Computed values

formula	space group	system	functional	remark	result	experiment
HfTi4N5	Immm	-	DFT (PBE)	-	volume 10.1 Å^3/atom	-
Ti2Nb3N5	P-6m2	-	PET-MAD-S 1.6 (machine-learned potential)	-	ΔHf -1.52 eV atom⁻¹	-
In5NP2As2(11-20) slab	R3m	4.2 Å film	RPBE	-	valence band maximum below the vacuum level 5.06 eV	-
Pb3STe2(10-10) slab	P-3m1	11.7 Å film	DFT (PBE)	-	calculated band gap 0.42 eV	-
CaGa3Si(100) slab	I4mm	9.0 Å film	DFT (PBE)	-	vacuum work function 3.89 eV	-
ordered Al0.25In0.75N	P-43m	neutral Al_In center, 32-atom cell	HSEsol	-	calculated largest spacing between adjacent energy levels near the Fermi level 1.558 eV; calculated ε(lowest unoccupied) − ε(highest occupied) 1.558 eV	-
Nb6AlAu	Pm-3	-	rev-vdW-DF2	-	volume 17.7 Å^3/atom	-
MnP-type platinum monosilicide(010) slab	-	5.5 Å film	PW91	-	vacuum work function 4.87 eV	PtSi (Pnma): work function = 4.97 eV
Sr2SnTiO6	P4mm	-	HSE06 hybrid DFT	-	calculated band gap 4.31 eV	-
orthorhombic germanium(II) sulfide	Pnma	two-dimensional crystal, 2 layers	rev-vdW-DF2	doubtful	cleavage energy 0.52 J/m²	-
zirconium sulfocarbide MAX phase	-	neutral V_C center, 32-atom cell, from the pure elements	DFT (PBEsol)	-	formation enthalpy 3.08 eV	-
Sn4As3	R-3m	-	DFT (PBE)	-	volume 26.7 Å^3/atom	volume = 24.76 Å³/atom (diffraction)
Cd6Se5Te	P3m1	neutral Te_Se center (site 5 of 5), 36-atom cell, from the pure elements	PET-OMat-S (machine-learned potential)	-	formation enthalpy 0.37 eV	-
Hg3O2Cl2(010) slab	P2_1/c	10.6 Å film	PBE+D3	doubtful: the cells may differ in a second way, such as a distortion that only some of them made, so their differences needn't come from the stated change	calculated direct band gap 1.853 eV	-
Ge2Sb2Te5	Cm	-	PET-MAD-S 1.6 (machine-learned potential)	-	volume 31.8 Å^3/atom	-
ordered Ga0.5Al0.5As	Pmn2_1	-	r2SCAN meta-GGA	-	ΔHf -0.54 eV atom⁻¹	-
ZrSnS4	Imma	(110) surface, 5.1 Å film	DFT-LDA	-	surface energy σ 0.51 J/m²	-
Pt2Mo-type VNi2(001) slab	-	11.3 Å film	DFT (PBEsol)	-	vacuum work function 5.00 eV	-
YRh2Si2(100) slab	I4/mmm	4.0 Å film	r2SCAN meta-GGA	-	surface energy σ 2.04 J/m²	-
Na2BiSbO4(100) slab	C2	8.8 Å film	DFT (PBE)	-	surface energy σ 0.40 J/m²	-
breithauptite (nickel monoantimonide)	-	(11-20)-oriented surface, 5.9 Å film	r2SCAN meta-GGA	-	DOS near EF (about ±0.4 eV) 0.628 states/eV per atom	-
TiVGe4(110) slab	F222	8.6 Å film	rSCAN	-	DOS near EF (about ±0.2 eV) 0.457 states/eV per atom; near-EF spin polarization 15.28 %; maximum spin magnetic moment on a single atom 1.807 Bohr magnetons	-
ordered Zr0.5Ti0.5N	P4/mmm	-	DFT-LDA	-	DOS near EF (about ±0.2 eV) 0.390 states/eV per atom; mean Fermi velocity ⟨vF⟩ 7.699 10⁵ m/s	-
ordered InTe0.5Se0.5	-	slab model of the (110) surface, about 9 Å thick ({100} on the underlying cubic axes), with La for the outermost In	DFT (PBE)	-	DOS near EF (about ±0.2 eV) 0.333 states/eV per atom	-